Computed values

We ran DFT (PBEsol) on HfOS (P213) and found that its lowest zone-center optical phonon frequency (negative if imaginary) is 104.0 cm^-1, its average electronic part of the relative permittivity is 7.332, its direction-averaged n(0) is 2.708 and its Δn (n_e − n_o) is 0.000.

When unstrained SnSe2 (trigonal, P-3m1) is measured, the electron mass is 0.4 m_e. We ran N12-SX on 1T-tin diselenide (P-3m1, No. 164) (-0.75% isotropic strain within the (10-10) plane) and found that its electron effective mass m* is 0.36 m_e.

We ran WC on monoclinic silica (Cc, No. 9) (strained +1.5% in shear between [010] and [001]) and found that its strain-induced change in total energy is 0.228 meV atom⁻¹ and its τ is 0.341 GPa.

We ran HISS on orthorhombic AlPdLu (Pnma, No. 62) (+1.5% uniaxial strain parallel to [001]) and found that its cell volume per atom is 19 Å³/atom.

When orthorhombic strontium trisulfide (Aea2, No. 41) (+2.4% isotropic strain within the (001) plane) is calculated with GLLB-SC, the directionally averaged hole effective mass (harmonic mean) is 0.874 m_e.

We ran r2SCAN meta-GGA on monoclinic magnesium tantalate (C2/m, No. 12) (constrained to the MgV2O6 lattice) and found that its median photon energy of the optical transitions is 9.238 eV.

When triclinic C11H6ClO3P (P-1, No. 2) (under an applied pressure of 3 GPa) is calculated with rVV10 (remark: without LO-TO splitting), the maximum zone-center phonon frequency (no LO-TO splitting) is 3212 cm^-1.

We ran DFT-LDA on tetragonal GaNaTe2 (P-4m2, No. 115) (+0.5% isotropic strain within the (001) plane) (remark: doubtful: the gap is so narrow that the bands may be crossed or inverted) and found that its theoretical smallest direct gap is 0.223 eV.

When monoclinic AlBiAg2Se4 (C2/m, No. 12) is calculated with HSE06 hybrid DFT, the theoretical energy gap is 0.5 eV.

When Fe10Si (C2/m) (spins alternating (010) planes) is calculated with DFT (PBEsol), the total magnetic moment per atom is 0.0 μ_B/atom.

We ran DFT (PBEsol) on Cr3Si-type PtV3 and found that its electronic DOS in a window of about ±0.2 eV centered on the Fermi energy is 1.427 states/eV per atom.

When tetragonal AlCoIrMn (P4/nmm, No. 129) (+2.4% uniaxial strain parallel to [001]) is calculated with r2SCAN meta-GGA, the electronic DOS in a window of about ±0.2 eV centered on the Fermi energy is 0.579 states/eV per atom, the spin polarisation near the Fermi level is 20.48 %, the maximum local spin moment is 3.571 μB, the orbital moment m_orb of the most strongly magnetic element is 0.036 μB, the strain-induced change in total energy is 3.509 meV atom⁻¹ and the tension-positive uniaxial stress is 3.625 GPa.

When cubic Cr5CuSe8 (F-43m, No. 216) (+2.4% isotropic strain within the (001) plane) is calculated with HSE06 hybrid DFT, the theoretical energy gap is 0.0 eV.

We ran r2SCAN+D3(BJ) on triclinic C12H10Br2ZnN2O4 (P-1, No. 2) (constrained to the C12H10Cl2ZnN2O4 lattice) and found that its electron effective mass m* is 2.57 m_e.

When tetragonal Pd8Mo (I4/mmm, No. 139) (-0.75% isotropic strain within the (001) plane) is calculated with r2SCAN meta-GGA, the cell volume per atom is 15 Å³/atom.

We ran r2SCAN meta-GGA on monoclinic Al5Cu3 (C2/m, No. 12) and found that its a is 11.34 angstrom, its cell parameter along the b axis is 2.769 angstrom, its unit cell dimension c is 8.762 angstrom, its ρ is 4.847 g cm⁻³, its mean nearest-neighbour distance is 2.570 angstrom and its angle between the a and c axes of the conventional cell is 125.8 degrees.

We ran PET-MAD-S 1.6 (machine-learned potential) on tetragonal InAg3Y4 (P4/mmm, No. 123) and found that its VRH shear modulus G is 26.56 GPa, its aggregate Young's modulus Y (VRH) is 69.82 GPa, its C11 is 89.57 GPa, its C12 is 50.97 GPa, its C13 is 49.61 GPa and its C33 is 85.29 GPa.

When trigonal AlRbSe2O8 (P-3m1, No. 164) (under an applied pressure of 16 GPa) is calculated with PBEsol+D3, the electron effective mass m* is 0.51 m_e.

When monoclinic FeCaBaN2 (C2/m, No. 12) is calculated with HSE06 hybrid DFT, the maximum local spin moment is 1.919 μB.

We ran r2SCAN+D3(BJ) on OF2 (Pnma) (at 6 GPa) (remark: doubtful: the pseudopotential, basis or grid may have caused an error) and found that its volume change is -20.91 %.

We ran HSE06 hybrid DFT on hexagonal Fe6TiGe4Si2 (P6/mmm, No. 191) (-1.5% uniaxial strain parallel to [1-100]) and found that its theoretical energy gap is 0.0 eV.

We ran HSEsol on tetragonal LiAg2SbS4 (I-42m, No. 121) and found that its theoretical energy gap is 1.6 eV.

We ran BLYP on H-phase AlTi2N (-1.5% isotropic strain within the (11-20) plane) and found that its electronic DOS in a window of about ±0.2 eV centered on the Fermi energy is 0.464 states/eV per atom.

We ran PET-OMat-S (machine-learned potential) on orthorhombic Co2FeB (Pnma, No. 62) and found that its cell volume per atom is 10 Å³/atom.

When tetragonal ordered Mg0.2Cd0.4Zn0.4O (I-4m2, No. 119) (-0.8% isotropic strain within the (001) plane) is calculated with SCAN+rVV10, the strain-induced change in total energy is 0.482 meV atom⁻¹ and the average in-plane normal stress (+ tensile, − compressive) is -0.633 GPa.

We ran DFT (PBEsol) on orthorhombic zinc aluminate (Cmcm, No. 63) and found that its median photon energy of the optical transitions is 11.25 eV.

We ran optB88-vdW on orthorhombic MgCu2I4 (Cmmm, No. 65) (remark: doubtful: it includes the strain energy of another functional's geometry) and found that its formation enthalpy is -0.7 eV/atom.

When monoclinic AuBaN (C2/c, No. 15) is calculated with DFT (PBEsol), the formation enthalpy is -0.4 eV/atom.

As measured, C4H8N2O4 (C2/m) at ambient pressure has a volume of 9.35 Å³/atom (diffraction). We ran rVV10 on monoclinic C4H8N2O4 (C2/m, No. 12) (under an applied pressure of 6 GPa) and found that its cell volume per atom is 8 Å³/atom.

We ran DFT (PBEsol) on monoclinic Co6Rh3PtRu4 (Pm, No. 6) and found that its formation enthalpy is 0.1 eV/atom.

We ran DFT (PBEsol) on trigonal HfCe2O6 (P-3m1, No. 164) (remark: doubtful: the result may have an error that comes from the set-up or the analysis) and found that its electron effective mass m* is 4.84 m_e.

We ran SevenNet-0 (machine-learned potential) on hexagonal NaCs2P (P63/mmc, No. 194) and found that its lowest zone-center optical phonon frequency (negative if imaginary) is 39.09 cm^-1.